Crystal & Symmetry & Case & Functional & Remark & Result & experiment \\
\hline
Pt$_{2}$Cu & P6$_{3}$/mmc, hexagonal & - & DFT (PBEsol) & - & DOS within ~0.2 eV of E$_{F}$ 0.920 states/eV per atom; isotropically averaged Drude plasma energy 7.266 eV; intraband plasma frequency ω$_{p}$ (E ∥ ab) 7.869 eV; Drude ħω_p (c-axis component) 5.878 eV; ⟨ρλ⟩ (orientational average) 5.869 10⁻¹⁶ Ω m²; ρλ perpendicular to the c-axis 5.364 10⁻¹⁶ Ω m² & - \\
ZnGeO3 & Amm2 & +2% uniaxial strain along [010] & HSEsol & - & calculated energy gap 3.20 eV & - \\
Li2RaSiSe4 & I-42m & - & r2SCAN meta-GGA & - & E$_{f}$ -1.39 eV atom⁻¹ & - \\
RbK3Se2 & P-4m2 & - & WC & - & calculated energy gap 1.94 eV & - \\
ScSbNi$_{2}$O$_{6}$ & R3, rhombohedral & -0.5% biaxial strain parallel to (11$\bar{2}$0) & HSE06 hybrid DFT & not the ground state & maximum site-projected spin moment 1.741 μ_B; strain energy 0.547 meV per atom; mean in-plane stress σ$_{∥}$ (positive = tensile) -1.629 GPa & unstrained ScSbNi2O6 (R3): ordered moment 1.72 μB (for Ni, 4 K, neutron powder diffraction) \\
Al$_{3}$GaO$_{4}$ & P1, triclinic & - & HSE06 hybrid DFT & doubtful: it includes the strain energy of another functional's geometry & energy of mixing ΔE$_{mix}$ (reference states: GaO and AlO, both in space group Imm2) -25.08 meV per atom & - \\
tetradymite (Bi$_{2}$Te$_{2}$S) & - & strained +3.38% in shear between [1$\bar{1}$00] and [0001] & HSE06 hybrid DFT & - & calculated direct gap E$_{g}$,dir 0.731 eV & unstrained Bi2Te2S (R-3m): band gap 0.22 eV (polycrystal, from the Seebeck coefficient against temperature) \\
TiNi$_{4}$Ga & F$\bar{4}$3m, cubic & - & r2SCAN meta-GGA & - & DOS within ~0.2 eV of E$_{F}$ 0.808 states/eV per atom; isotropically averaged Drude plasma energy 3.090 eV; ⟨ρλ⟩ (orientational average) 14.21 10⁻¹⁶ Ω m² & - \\
CaAg$_{2}$In & Fm$\bar{3}$m, cubic & - & AM05 & - & V/N 21.0 Å³ per atom & - \\
LaScCuSi$_{2}$ & I$\bar{4}$m2, tetragonal & - & PET-MAD-S 1.6 (machine-learned potential) & without LO-TO splitting & maximum zone-center phonon frequency (no LO-TO splitting) 357 cm⁻¹ & - \\
Cs$_{2}$Al$_{2}$P$_{2}$S & C2/m, monoclinic & +1% biaxial strain parallel to (001) & HSE06 hybrid DFT & - & calculated direct gap E$_{g}$,dir 2.846 eV; strain energy 1.383 meV per atom; mean in-plane stress σ$_{∥}$ (positive = tensile) 0.773 GPa & - \\
MnCr$_{2}$Te$_{4}$ & P$\bar{1}$, triclinic & - & PET-OMat-S (machine-learned potential) & - & V/N 25.0 Å³ per atom & - \\
anatase-type TaNO & - & -4.5% biaxial strain parallel to (001) & LC-ωPBE & - & V/N 12.5 Å³ per atom & unstrained TaNO (P21/c): volume 10.66 Å³/atom (diffraction) \\
rock-salt magnesium selenide & - & strained +5.4% in shear between [110] and [001] & SCAN+rVV10 & - & strain energy 9.137 meV per atom; shear stress 2.673 GPa & - \\
BaSr3O4 & Pm-3m & +1% biaxial strain in the (001) plane & rigid-ion Morse (force field) & - & strain energy 1.871 meV per atom; mean in-plane stress σ$_{∥}$ (positive = tensile) 1.615 GPa & - \\
La$_{2}$PSb & P4/mmm, tetragonal & constrained to the La$_{2}$AsSb lattice & DFT (PBEsol) & - & DOS within ~0.2 eV of E$_{F}$ 0.110 states/eV per atom & - \\